compound  space group  theory  volume per atom [Å3/atom]  experiment
ordered As₂Te₁.₅S₁.₅  No. 26  HSE06+D3  23.3  -
I₃LiSn  No. 36  HSE06+D3  36.4  -
CuTe₂Y  No. 156  r²SCAN  28.2  -
Sc12Ni5Sb  Immm  r²SCAN  19.7  -
YbBr2  Fm-3m  r²SCAN  30.1  YbBr2 (Pnnm): volume 33.46 Å³/atom (diffraction)
GaHf₂N  No. 194  r²SCAN  15.4  -
Al₄CoGe₂Nd₂  No. 139  r²SCAN  19.3  -
O₁₅SrV₁₀  No. 64  r2SCAN+U  10.7  volume 10.29 Å³/atom (diffraction)
BiInPt₂  No. 187  r²SCAN  21.6  -
Li2BeSiS4  I-4  r2SCAN+rVV10  17.6  -
Ba₂CrO₆V  No. 194  r2SCAN+U  12.6  -
CHf₄N  No. 164  r²SCAN  16.0  -
Al₈CoTi₂  No. 123  r²SCAN  15.2  -
K₂S  No. 225  r²SCAN  33.8  volume 33.65 Å³/atom (diffraction)
Ag2BeSiS4  I-4  r²SCAN  19.1  -
B₃CHf₃  No. 63  r²SCAN  11.6  -